First-principles data

InAu<sub>2</sub>Mg<sub>3</sub> (101) (No. 123), d<sub>slab</sub> = 6.3 Å
functional: HSE06
vacuum work function: 3.9 eV

SnAg<sub>2</sub>Se<sub>3</sub> (010) (No. 44), d<sub>slab</sub> = 6.3 Å
functional: r2SCAN
conduction band minimum below the vacuum level: 4.9 eV

Pb3CdSe3Te (R3m)
functional: DD-RSH-CAM
theoretical largest energy gap near the Fermi level: 0.911 eV
theoretical electronic gap between occupied and empty levels: 0.911 eV

Cr<sub>2</sub>NiAg<sub>2</sub>Se<sub>6</sub> (No. 12), neutral Ni-on-Cr antisite (NiCr), 33 atoms per supercell
functional: r²SCAN+rVV10
density of states N(E) averaged over approximately E<sub>F</sub> ± 0.4 eV: 0.289 states/eV per atom
DOS spin polarization near E<sub>F</sub>: -18.13 %
total spin moment m<sub>s</sub> of the cell: 1.805 μ_B
highest spin magnetic moment among all atomic sites: 2.991 μ_B

AgInSe<sub>2</sub> (AISe) (No. 166), substitutional Cu impurity at the Ag site (CuAg), 1/7 substitution
functional: r2SCAN
density of states N(E) averaged over approximately E<sub>F</sub> ± 0.4 eV: 0.307 states/eV per atom

Al<sub>4</sub>In<sub>2</sub>AsSb<sub>5</sub> (No. 1), neutral Al vacancy (VAl) (site 3 of 4), relative to the pure elements, supercell of 24 atoms
functional: TM
remark: doubtful: it includes the strain energy of another functional's geometry
defect formation enthalpy ΔH<sub>f</sub>: 2.2 eV

YHBrI (No. 160)
functional: rev-vdW-DF2
theoretical minimum direct energy gap: 3.270 eV

Rh<sub>6</sub>LaGe<sub>3</sub>As (No. 187), substitutional Pb impurity at the Ge site (PbGe), 1/9 substitution
functional: r2SCAN
a: 7.209 angstrom
c-axis length: 3.924 angstrom
average nearest-neighbor distance at the 6-coordinate dopant site: 2.687 angstrom
lattice volume change on a per-atom basis: 2.051 %

Ti<sub>4</sub>Zr<sub>2</sub>HfN<sub>7</sub> (No. 160), substitutional B impurity at the N site (BN) (site 7 of 7), doped with 4.76% boron
functional: r2SCAN
density of states N(E) averaged over approximately E<sub>F</sub> ± 0.4 eV: 0.361 states/eV per atom

(100) Cl1 K1 O1 Rb2 surface (Cmcm, No. 63), 8.2 Å film
functional: AM05
remark: doubtful: the pseudopotential, basis or grid may have caused an error
E<sub>vac</sub> − E<sub>VBM</sub>: 1.2 eV

AlBaLiF<sub>6</sub> (11-20) (No. 149), d<sub>slab</sub> = 5.1 Å
functional: SCAN+rVV10
conduction band minimum below the vacuum level: 1.3 eV

IrCo<sub>3</sub>Ti<sub>4</sub>Ge<sub>4</sub> (No. 6)
functional: HSE06
volume: 14 A^3/atom

MoP<sub>2</sub> (molybdenum diphosphide) (No. 36), substitutional Sb impurity at the P site (SbP) (4-fold site), 1/24 substitution
functional: PBEsol
energy of substitution: 1.7 eV

BiZn<sub>3</sub>Pd<sub>12</sub> (No. 123), neutral Pd vacancy (VPd) (site 2 of 5), 32 atoms per supercell
functional: MGGAC
density of states N(E) averaged over approximately E<sub>F</sub> ± 0.4 eV: 0.724 states/eV per atom

PdLa<sub>3</sub> (No. 63), neutral La vacancy (VLa) (14-fold site), 24 atoms per supercell
functional: r2SCAN
largest atomic shift in the host crystal: 0.304 angstrom

AgAlSe<sub>2</sub> (silver aluminium diselenide) (No. 166)
functional: r²SCAN-L
volume: 23 A^3/atom
experiment: AgAlSe2 (I-42d): volume = 23.83 Å³/atom (diffraction)

Cs3AuO (P63/mmc)
functional: PBEsol
volume: 36 A^3/atom
experiment: volume = 37.49 Å³/atom (diffraction)

WSTe (No. 44)
functional: HISS
average electron effective mass: 0.45 mₑ

Sn5CdTe6 (C2/m)
functional: PET-MAD-S 1.6 (machine-learned potential)
Debye temperature from elastic constants: 183.9 K

(100) Al1 Ga1 Se4 Sr1 surface (P4/nbm, No. 125), 11.5 Å film
functional: HISS
theoretical E<sub>gap</sub>: 3.5 eV

Ag<sub>4</sub>Au, (10-11)-oriented film, approximately 10 Å thick, {733} in cubic notation
functional: OFR2
density of states N(E) averaged over approximately E<sub>F</sub> ± 0.2 eV: 0.256 states/eV per atom

RuCa<sub>6</sub>O<sub>8</sub> (No. 225), substitutional vanadium impurity at the Ru site, 1/4 substitution
functional: r2SCAN
density of states N(E) averaged over approximately E<sub>F</sub> ± 0.4 eV: 0.195 states/eV per atom
DOS spin polarization near E<sub>F</sub>: -27.88 %
total spin moment m<sub>s</sub> of the cell: 6.441 μ_B
highest spin magnetic moment among all atomic sites: 1.260 μ_B

Al<sub>2</sub>PbS<sub>4</sub> (No. 125)
functional: PET-MAD-S 1.6 (machine-learned potential)
highest Γ-point phonon frequency of the simulation cell: 511.6 1/cm

InPt<sub>4</sub> (001) (No. 74), d<sub>slab</sub> = 6.9 Å
functional: HISS
density of states N(E) averaged over approximately E<sub>F</sub> ± 0.2 eV: 0.592 states/eV per atom

In<sub>2</sub>AuBaGe (100) (No. 107), d<sub>slab</sub> = 4.7 Å
functional: HSE06
remark: doubtful: it includes the strain energy of another functional's geometry
surface energy γ: 0.7 J/m2

AlAg<sub>2</sub>BSe<sub>4</sub> (100) (No. 82), d<sub>slab</sub> = 14.4 Å
functional: HSE03
theoretical minimum direct energy gap: 1.496 eV

MgY3N (R-3c), (10-10) surface, 5.9 Å film
functional: BEEF-vdW
remark: doubtful: it includes the strain energy of another functional's geometry
surface energy γ: 1.2 J/m2

InCo<sub>4</sub>Se<sub>8</sub> (No. 216), substitutional Ge impurity at the In site (GeIn), 1/4 substitution
functional: HISS
density of states N(E) averaged over approximately E<sub>F</sub> ± 0.4 eV: 0.242 states/eV per atom

NaScPb2O6 (R3), neutral Pb vacancy (site 1 of 2), 30-atom cell, from the pure elements
functional: HSE06
remark: doubtful: it includes the strain energy of another functional's geometry
defect formation enthalpy ΔH<sub>f</sub>: 8.5 eV

CuNiSrSi (11-20) (No. 160), d<sub>slab</sub> = 10.1 Å
functional: PBEsol
surface energy γ: 1.3 J/m2

Ir<sub>5</sub>Mo<sub>4</sub>Mg (No. 123)
functional: SevenNet-l3i5 (machine-learned potential)
polycrystalline shear modulus in the Voigt-Reuss-Hill approximation: 98.38 GPa
E<sub>VRH</sub>: 260.1 GPa
C11: 382.2 GPa
C12: 127.6 GPa
C13: 208.5 GPa
C33: 337.9 GPa

BiYLa (100) (No. 129), d<sub>slab</sub> = 6.9 Å
functional: r²SCAN+SOC
density of states N(E) averaged over approximately E<sub>F</sub> ± 0.2 eV: 1.498 states/eV per atom